## AgGaTe2 (silver gallium telluride) in I-42d, uniaxial [110] strain of +1%, laterally clamped
r2SCAN results
calculated E_gap: 0.68 eV
expt.: unstrained AgGaTe2 (chalcopyrite, I-42d): band gap = 1.32 eV (direct)

## Hg4SeS3 in Cmmm, at the lattice parameters of Pb4SeS3
r2SCAN results
D(E) averaged from about 0.2 eV below to about 0.2 eV above E_F: 0.623 states/eV per atom

## C15 ZrCo2 in Fd-3m, (001) biaxial strain, ε = +1.5%
MACE-MPA-0 (machine-learned potential) results
lowest Γ-point phonon frequency excluding acoustic modes (imaginary reported as negative): 100.9 cm-1

## Rb2LiCrI6 in P-3m1, (0001)-plane biaxial strain: -2.25%, cell clamped out of plane
AM05 results
net magnetization: 0.30 μ_B/atom

## Ba2ScAl3O8 in P3
PBEsol results
formation enthalpy: -3.10 eV/atom

## MnCo2Ga3 in P4/mmm
WC results
net magnetization: 0.39 μ_B/atom

## SnGe in Amm2
PBEsol+SOC results
D(E) averaged from about 0.2 eV below to about 0.2 eV above E_F: 0.391 states/eV per atom

## Al4CO4 (aluminum tetraoxycarbide) in Cmc21, shear strain of +6.75% between the [010] and [100] directions
r2SCAN results
electron effective mass: 0.39 m_e

## EuIn2 in Imma
r2SCAN results
net magnetization: 2.40 μ_B/atom

## HgAt2 in I-42d
PBEsol results
K_0: 11 GPa

## In2PbC in P63/mmc, at the lattice parameters of In2SnC
BEEF-vdW results
calculated E_gap: 0.00 eV

## V3Mn5Co3Zn in P3m1
r2SCAN results
remark: doubtful: the cells may be in different spin or electronic states, so their differences needn't come from the stated change
net magnetization: 0.36 μ_B/atom

## Ti2CoPd2Si4 in P-3m1
MACE-MPA-0 (machine-learned potential) results
lowest Γ-point phonon frequency excluding acoustic modes (imaginary reported as negative): 49.98 cm-1

## CuTi2Sb3 in P-4m2
HSE06 results
D(E) averaged from about 0.2 eV below to about 0.2 eV above E_F: 0.382 states/eV per atom

## ZnAl4Sb4Te in R3m
PBEsol results
directionally averaged hole effective mass (harmonic mean): 0.198 m_e

## AgPd4Sn in F-43m, at the lattice parameters of AgCu4Sn
r2SCAN results
D(E) averaged from about 0.2 eV below to about 0.2 eV above E_F: 0.486 states/eV per atom
arithmetic mean of the Voigt and Reuss shear moduli: 71.35 GPa
polycrystalline Young's modulus (Hill): 200.2 GPa
C11: 413.8 GPa
C12: 308.9 GPa
C44: 87.65 GPa

## CrPt6Au in P4/mmm, nonmagnetic calculation
mBEEF results
D(E) averaged from about 0.4 eV below to about 0.4 eV above E_F: 1.183 states/eV per atom

## Pt2NiRu3 in R3m
HSE06 results
calculated E_gap: 0.00 eV

## Mn4Fe2GaSn in Pmmm
r²SCAN-L results
net magnetization: 1.57 μ_B/atom

## Sc4Ru3Pd in I4/mmm
r2SCAN results
volume per atom: 16.7 Å³ per atom

## CsKSnF6 in P312
HSE06 results
formation enthalpy: -2.85 eV/atom

## Ba3Y4O9 in R3, (10-10) biaxial strain, ε = +2%
PBEsol results
unit-cell edge length c: 25.79 Å
crystal density: 5.536 g/cm^3
average nearest-neighbor distance: 2.309 Å
shortest O–neighbor distance in the first coordination shell: 2.192 Å
longest O bond length in the first coordination shell: 2.468 Å
out-of-plane strain ε_⊥ for the (10-10) orientation: -1.491 %
expt.: unstrained Ba3Y4O9 (R3): a = 6.11, c = 25.187 Å (293 K, X-ray and neutron powder diffraction)

## Al3AsS3 in Cm
sX-LDA results
calculated E_gap: 1.88 eV

## Pr2O2Te in P-3m1
HSEsol results
maximum atom-resolved spin moment: 1.888 Bohr magnetons